{"compound": "LaRh2Zn3", "space_group": "No. 191", "method": "rev-vdW-DF2", "electronic DOS in a window of about ±0.2 eV centered on the Fermi energy [states/eV per atom]": 0.476}
{"compound": "ZrRhAl2", "space_group": "No. 123", "method": "SCAN+rVV10", "theoretical bandgap energy [eV]": 0.00}
{"compound": "Ruddlesden-Popper Rb3Cd2Cl7", "method": "r²SCAN+rVV10", "V/N [Å³/atom]": 29.4}
{"compound": "GaAl5SbAs5", "space_group": "No. 156", "method": "DFT (LDA)", "theoretical bandgap energy [eV]": 0.23}
{"compound": "TiAuZn", "space_group": "P63/mmc", "method": "DFT (r2SCAN)", "electronic DOS in a window of about ±0.2 eV centered on the Fermi energy [states/eV per atom]": 0.570, "polarization-averaged intraband plasma energy [eV]": 3.970, "intraband plasma frequency ωp (E ∥ ab) [eV]": 3.108, "intraband plasma frequency ωp (E ∥ c) [eV]": 5.288, "mean ρ0 × λ over crystal directions [10⁻¹⁶ Ω m²]": 13.98, "bulk resistivity × MFP, basal plane [10⁻¹⁶ Ω m²]": 21.47}
{"compound": "ordered In0.4Ga0.6As0.6P0.4", "space_group": "No. 160", "method": "DFT (r2SCAN)", "V/N [Å³/atom]": 24.0}
{"compound": "TaNb2Au6Pb3", "space_group": "No. 65", "system": "same cell size and shape as TaNb2Au6Ga3", "method": "DFT (PBEsol)", "frequency of the lowest Γ-point optical mode (negative values denote imaginary frequencies) [cm⁻¹]": 68.86}
{"compound": "KTlH2F4", "space_group": "No. 97", "method": "hybrid DFT (HSE06)", "theoretical bandgap energy [eV]": 5.94}
{"compound": "LaHfPd2Ga2", "space_group": "No. 164", "method": "DFT (PBEsol)", "ρλ figure of merit for c-axis transport [10⁻¹⁶ Ω m²]": 13.95}
{"compound": "CuAlF4", "space_group": "No. 82", "method": "DFT (PBEsol)", "remark": "without LO-TO splitting", "highest optical phonon frequency at Γ [cm⁻¹]": 754}
{"compound": "hexagonal LiZnSb", "space_group": "P63mc", "method": "TASK", "theoretical smallest valence-to-conduction band gap at the same k-point [eV]": 1.283}
{"compound": "gamma-Mg2GeO4", "system": "-3% axial strain in the [001] direction", "method": "PET-OMAD-S (machine-learned potential)", "strain energy Es [meV atom⁻¹]": 6.126, "σ (uniaxial, tension positive) [GPa]": -6.368}
{"compound": "Zr3S2Se4", "space_group": "No. 164", "system": "-2% equibiaxial strain in (0001)", "method": "SCAN+rVV10", "strain energy Es [meV atom⁻¹]": 9.900, "⟨σ∥⟩ (tension positive) [GPa]": -3.220}
{"compound": "MgAs2O6", "space_group": "No. 162", "method": "vdW-DF-C09", "theoretical smallest valence-to-conduction band gap at the same k-point [eV]": 2.407}
{"compound": "ZnSc2SnN4", "space_group": "No. 82", "method": "hybrid DFT (HSE06)", "heat of formation [eV/atom]": -0.85}
{"compound": "GaAl3AsSb3", "space_group": "R3m", "method": "DFT (PBEsol)", "bulk elastic modulus [GPa]": 57}
{"compound": "AgGaGeO4", "space_group": "I-4", "method": "DD-RSH-CAM", "theoretical smallest valence-to-conduction band gap at the same k-point [eV]": 5.472}
{"compound": "SnBrI3", "space_group": "P21", "system": "at 1 GPa", "method": "rVV10", "V/N [Å³/atom]": 39.4}
{"compound": "AlB2-type CrB2", "space_group": "No. 191", "system": "+1.5% equibiaxial strain in (11-20)", "method": "hybrid DFT (HSE06)", "V/N [Å³/atom]": 8.2, "experimental value": "unstrained CrB2 (P6/mmm): volume 7.82 Å³/atom (diffraction)"}
{"compound": "La2AsSe", "space_group": "No. 166", "method": "DFT (PBEsol)", "frequency of the lowest Γ-point optical mode (negative values denote imaginary frequencies) [cm⁻¹]": 104.1, "e-ph resistivity at 300 K (I ∥ ab) [μΩ cm]": 18.09, "phonon-limited resistivity along the c axis at 300 K [μΩ cm]": 17.50, "total EPC strength λ": 0.238, "average distance an electron travels between collisions at 300 K [nm]": 10.64}
{"compound": "PdCaF6", "space_group": "No. 148", "method": "DFT (r2SCAN)", "V/N [Å³/atom]": 14.2, "experimental value": "volume 14.18 Å³/atom (diffraction)"}
{"compound": "LaYAgZn", "space_group": "No. 216", "method": "DFT (LDA)", "V/N [Å³/atom]": 23.4}
{"compound": "RbNa2CuS2", "space_group": "No. 139", "method": "DFT (PBEsol)", "heat of formation [eV/atom]": -0.88}
{"compound": "LaYMo2N6", "space_group": "No. 38", "system": "-2.25% equibiaxial strain in (010)", "method": "DFT (PBEsol)", "remark": "doubtful", "static εr": 27.7}
{"compound": "MnSnTaS6", "space_group": "No. 156", "method": "PBEsol+SOC", "total magnetic moment per atom [μB/atom]": 0.33}
{"compound": "Hg3SSeTe", "space_group": "No. 8", "method": "HISS+SOC", "remark": "doubtful: so small a gap may close between the k-points", "theoretical bandgap energy [eV]": 0.09}
{"compound": "Li2CdSnSe4", "space_group": "No. 121", "method": "DFT (PBEsol)", "V/N [Å³/atom]": 25.5, "experimental value": "Li2CdSnSe4 (Pna21): volume 25.80 Å³/atom (293 K, diffraction)"}
{"compound": "ZnNiP", "space_group": "No. 129", "method": "PET-OMat-S (machine-learned potential)", "heat of formation [eV/atom]": -0.32}
{"compound": "ordered Ba0.5Ca0.5LiZn", "space_group": "No. 164", "method": "r²SCAN+SOC", "heat of formation [eV/atom]": -0.10}
{"compound": "AgTlTe", "space_group": "Pnma", "method": "DFT (r2SCAN)", "heat of formation [eV/atom]": -0.26, "experimental value": "formation enthalpy -63.6 kJ/mol (298 K, EMF)"}
{"compound": "ordered AuAlS0.5Se1.5", "space_group": "No. 5", "method": "DFT (r2SCAN)", "V/N [Å³/atom]": 23.6}
{"compound": "CaYCuGa", "space_group": "No. 216", "method": "r²SCAN+rVV10", "V/N [Å³/atom]": 22.1}